- Li<sub>2</sub>O [P4<sub>2</sub>/mnm, no. 136], +3% equibiaxial strain in (001): DFT (PBEsol) calculated band gap E<sub>g</sub> 3.07 eV; vs experimental value: unstrained Li2O (Fm-3m): band gap 8.0 eV
- Ti<sub>2</sub>WAl<sub>5</sub> [Pmm2, no. 25]: WC calculated band gap E<sub>g</sub> 0.00 eV
- Cs4Cu4Te3Se [Cm]: evGW@r²SCAN calculated band gap E<sub>g</sub> 2.38 eV
- AlB2-type ScZn<sub>2</sub>: HSEsol calculated band gap E<sub>g</sub> 0.00 eV
- LiRhF<sub>4</sub> [Cmmm, no. 65], ε_[010] = +2.4%, uniaxial: hybrid DFT (HSE06) calculated band gap E<sub>g</sub> 3.70 eV
- NbIrCo [P63/mmc], at 4 GPa: r²SCAN+SOC calculated band gap E<sub>g</sub> 0.00 eV
- zinc blende ZnO, ε_[001] = -1.2%, uniaxial: PBEsol0 calculated band gap E<sub>g</sub> 3.04 eV; vs experimental value: unstrained ZnO (zinc blende, F-43m): band gap 3.27 eV
- ScZrW<sub>4</sub> [F-43m, no. 216], -1.5% equibiaxial strain in (111): DFT (PBEsol) calculated band gap E<sub>g</sub> 0.00 eV
- Li<sub>6</sub>S<sub>2</sub>Se [I4/mmm, no. 139], -1.5% equibiaxial strain in (001): optB88-vdW calculated band gap E<sub>g</sub> 3.14 eV
- ordered Cd<sub>0.6</sub>Mg<sub>0.4</sub>Se<sub>0.2</sub>Te<sub>0.8</sub> [I-4m2, no. 119]: hybrid DFT (HSE06) calculated band gap E<sub>g</sub> 1.91 eV
- In<sub>3</sub>NP<sub>2</sub> [C222, no. 21]: TM calculated band gap E<sub>g</sub> 0.00 eV
- MgS [P4<sub>2</sub>/mnm, no. 136], pressure: 4 GPa: DD-r²SCANH calculated band gap E<sub>g</sub> 5.79 eV
- MoSi2-type Zr2Pd [I4/mmm], +1.5% shear strain between [110] and [001]: hybrid DFT (HSE06) calculated band gap E<sub>g</sub> 0.00 eV
- Hg2MgSSe2 [P3m1]: HISS calculated band gap E<sub>g</sub> 0.84 eV
- LaCoZnGa<sub>2</sub> [I-4m2, no. 119]: DFT (r2SCAN) calculated band gap E<sub>g</sub> 0.00 eV
- ScO<sub>2</sub> [P-1, no. 2], ε_[001] = +2%, uniaxial: DFT (r2SCAN) calculated band gap E<sub>g</sub> 0.00 eV
- Mg<sub>2</sub>Cd<sub>2</sub>Hg<sub>2</sub>TeS<sub>5</sub> [C2, no. 5], ε_[010] = +1.5%, uniaxial: DFT (PBEsol) calculated band gap E<sub>g</sub> 0.67 eV
- YCd<sub>2</sub>SbO<sub>6</sub> [R3, no. 146]: HISS calculated band gap E<sub>g</sub> 4.47 eV
- Ca2AuMg [P4/mmm], on the lattice of Ca2AuAg: rev-vdW-DF2 calculated band gap E<sub>g</sub> 0.00 eV
- LiZnPO4 [I-4], +0.5% uniaxial strain along [100]: DD-r²SCANH calculated band gap E<sub>g</sub> 8.67 eV
- TaNb2 [Cmcm]: HSEsol+SOC calculated band gap E<sub>g</sub> 0.00 eV
- Pd<sub>2</sub>Ni [I4/mmm, no. 139]: hybrid DFT (HSE06) calculated band gap E<sub>g</sub> 0.00 eV
- CsAgAlF<sub>6</sub> [C2, no. 5]: hybrid DFT (HSE06) calculated band gap E<sub>g</sub> 0.00 eV
- Ta<sub>3</sub>Rh<sub>5</sub> [Cmmm, no. 65]: hybrid DFT (HSE06) calculated band gap E<sub>g</sub> 0.00 eV
- Sc2S2Te [Immm]: GW (G₀W₀@HSE06) calculated band gap E<sub>g</sub> 2.13 eV
- Ag2ZnSiS4 [Pc], -1.5% biaxial strain in the (010) plane: DD-r²SCANH+SOC calculated band gap E<sub>g</sub> 3.48 eV; vs experimental value: unstrained Ag2ZnSiS4 (monoclinic, Pc): band gap 3.28 eV (direct)
- In<sub>2</sub>O<sub>3</sub> [R-3, no. 148]: DFT (LDA) calculated band gap E<sub>g</sub> 1.15 eV; vs experimental value: In2O3 (cubic bixbyite, Ia-3): band gap 2.9 eV (indirect)
- B<sub>3</sub>NP<sub>2</sub> [Imm2, no. 44]: hybrid DFT (HSE06) calculated band gap E<sub>g</sub> 1.53 eV
- TiTe<sub>2</sub> [P6<sub>3</sub>mc, no. 186], +4.5% equibiaxial strain in (0001): HSE06+D3(BJ) calculated band gap E<sub>g</sub> 0.00 eV; vs experimental value: unstrained TiTe2 (P-3m1): band gap 0 eV (metallic, no gap)
- ZrAuGa [F-43m, no. 216], under uniaxial strain of +1.5% in the [001] direction, other dimensions fixed: DD-PBE0 calculated band gap E<sub>g</sub> 0.71 eV
- SrAu2GaSn [Imm2]: hybrid DFT (HSE06) calculated band gap E<sub>g</sub> 0.00 eV
- RbCdSbBr₃Cl₃ [P1, no. 1], -1.6% axial strain in the [100] direction: hybrid DFT (HSE06) calculated band gap E<sub>g</sub> 3.94 eV